Simulation summary

Within PBEsol, a two-dimensional crystal of CdH$_{2}$O$_{2}$ is found to have an electron affinity χ of 2.1 eV.

Within vdW-DF-cx, LiNbO3-type TaLiO$_{3}$ ((11-20) in-plane biaxial strain of +2.4%, no out-of-plane cell relaxation) (remark: doubtful) is found to have a directionally averaged hole effective mass (harmonic mean) of 2.005 m_e.

Ti4WC5 (R-3m) was studied in LAK, where its electronic density of states near the Fermi level (within about 0.2 eV) equals 0.199 states/eV per atom.

Within PBE, Ni$_{5}$Fe$_{2}$ (Immm) is found to have a total magnetic moment per atom of 1.2 μB/atom.

Al$_{2}$CoRu (I4/mmm) was studied in PBEsol, where its cell parameter a equals 4.103 angstrom, its unit-cell parameter c equals 11.68 angstrom, its theoretical density equals 7.228 g/cm3, its average nearest-neighbor distance ⟨d$_{NN}$⟩ equals 2.513 angstrom, its shortest bond length from Co to its first coordination sphere equals 2.515 angstrom and its distance from Co to its farthest first-shell neighbor equals 2.521 angstrom.

Within PBEsol, a two-dimensional crystal of GaIn$_{2}$Se$_{3}$ is found to have an average electron effective mass of 0.17 m_e.

Within HSE06@PBE, cubic ZrSrO$_{3}$ (Pm-3m) is found to have a theoretical E$_{g}$ (direct) of 5.560 eV.

SnPbCl$_{4}$ (P4/nmm) was studied in rVV10, where its heat of formation equals -1.2 eV per atom.

Experiment gives Sn3N4 (γ, spinel, Fd-3m) a shear modulus of 64 GPa (nanoindentation). Within SevenNet-l3i5 (machine-learned potential), Sn3N4 (P31c) is found to have a Hill shear modulus of 41.99 GPa, a Hill Young's modulus E$_{H}$ of 111.4 GPa, a C$_{11}$ of 166.0 GPa, a C$_{12}$ of 81.21 GPa, a C$_{13}$ of 73.86 GPa and a C$_{33}$ of 170.2 GPa.

Within LDA, Hf$_{5}$CN$_{4}$ (R-3m) ((0001)-plane biaxial strain: +1.5%) is found to have an average volume per atom of 12 A^3/atom.

Within PBEsol, wurtzite GaN (P6$_{3}$mc) ((0001)-plane biaxial strain: +3.6%) is found to have an E$_{strained}$ − E$_{unstrained}$ of 35.26 meV per atom and an average of the two in-plane principal stresses (tension taken as positive) of 12.67 GPa.

CsNaSeO4 (P-3m1) was studied in MACE-MPA-0+D3(BJ) (machine-learned potential), where its heat of formation equals -1.5 eV per atom.

TiZr$_{2}$HfO$_{8}$ (Cmmm) ((001) in-plane biaxial strain of -3%, no out-of-plane cell relaxation) was studied in PBE, where its average nearest-neighbor distance ⟨d$_{NN}$⟩ equals 1.992 angstrom, its shortest bond length from Zr to its first coordination sphere equals 2.061 angstrom and its distance from Zr to its farthest first-shell neighbor equals 2.076 angstrom.

Hf3NbFe8 (P3m1) (no spin) was studied in PBE, where its average volume per atom equals 13 A^3/atom.

Within GLLB-SC, AlGa$_{2}$Sb$_{3}$ (Imm2) (under 1.5 GPa) is found to have a theoretical E$_{g}$ (direct) of 0.886 eV.

Within PBE, Sn$_{2}$Mo (P6$_{4}$22) is found to have a heat of formation of 0.2 eV per atom.

Cr$_{4}$ZnCoO$_{8}$ (F-43m) was studied in PBEsol, where its largest on-site spin moment equals 2.850 μB.

Within LDA, SnSi2 (I41/amd) is found to have a heat of formation of 0.2 eV per atom.

TaNb2BiO10 (Amm2) was studied in r2SCAN, where its heat of formation equals -2.3 eV per atom.

VYO$_{4}$ (I4$_{1}$/amd) (+3% strain along the [110] axis, no transverse cell relaxation) was studied in PBEsol, where its E$_{strained}$ − E$_{unstrained}$ equals 5.317 meV per atom and its uniaxial stress (tension positive) equals 4.585 GPa.

vacancy-ordered double perovskite Rb$_{2}$TeCl$_{6}$ ((001)-plane biaxial strain: -3.6%) was studied in PBE, where its average electron effective mass equals 0.63 m_e.

CsCdF3 (R3c) (on the lattice of CsPbF3) was studied in PBEsol (remark: doubtful), where its average nearest-neighbor distance ⟨d$_{NN}$⟩ equals 2.578 angstrom.

VNbO$_{5}$ (Cm) ((001)-plane biaxial strain: -1.2%) was studied in PBEsol (remark: doubtful), where its directionally averaged hole effective mass (harmonic mean) equals 2.080 m_e.

Measurements on V2Ta (Fd-3m) find a Poisson's ratio of 0.375 (300 K, resonant ultrasound spectroscopy) and a Debye temperature of 295 K (polycrystal, from elastic constants, resonant ultrasound spectroscopy). C15 V$_{2}$Ta was studied in r2SCAN, where its polycrystalline Poisson's ratio ν (Hill average) equals 0.438, its polycrystalline longitudinal sound velocity equals 4.817 km/s, its aggregate shear-wave velocity V$_{S}$ equals 1.602 km/s and its elastic Debye temperature θ$_{D}$ equals 220.5 K.

Within PET-OMat-S (machine-learned potential), Al$_{2}$GaInN$_{4}$ (P-42m) (under uniaxial strain of +1.6% in the [001] direction) is found to have an E$_{strained}$ − E$_{unstrained}$ of 1.610 meV per atom and a uniaxial stress (tension positive) of 2.672 GPa.

Within PBEsol, AlGa$_{2}$Sc$_{2}$N$_{5}$ (I-4m2) is found to have a theoretical density of 4.410 g/cm3, an average nearest-neighbor distance ⟨d$_{NN}$⟩ of 1.976 angstrom, a cell parameter a of 3.260 angstrom, a unit-cell parameter c of 23.12 angstrom and a mean Sc-site bond distance (CN = 4) of 2.066 angstrom.

Within GFN1-xTB (tight binding), GeSi4 (R3m) (+1.5% uniaxial strain along [11-20]) is found to have an average volume per atom of 23 A^3/atom.

SnSi$_{2}$C$_{3}$ (P3m1) was studied in PBE, where its min. optical phonon freq. at Γ (imag. as negative) equals 118.8 cm-1.

When TiBaO3 (P4mm) at ambient pressure is measured, the highest zone-centre phonon is 515 cm⁻¹ (single crystal, Raman). Within PBEsol, tetragonal perovskite TiBaO$_{3}$ (under 4 GPa) (remark: without LO-TO splitting) is found to have a highest Γ-point phonon frequency of 509 cm-1.

Nb$_{2}$TaK$_{3}$O$_{9}$ (P4/mmm) was studied in SevenNet-0 (machine-learned potential), where its average volume per atom equals 13 A^3/atom.

Ge$_{3}$Si$_{11}$ (Imm2) (under uniaxial strain of +3% in the [100] direction) was studied in GFN1-xTB (tight binding), where its E$_{strained}$ − E$_{unstrained}$ equals 6.853 meV per atom and its uniaxial stress (tension positive) equals 3.198 GPa.

Within MS2, Cs2PbSnBr6 (P4/mmm) is found to have a theoretical E$_{g}$ (direct) of 1.149 eV.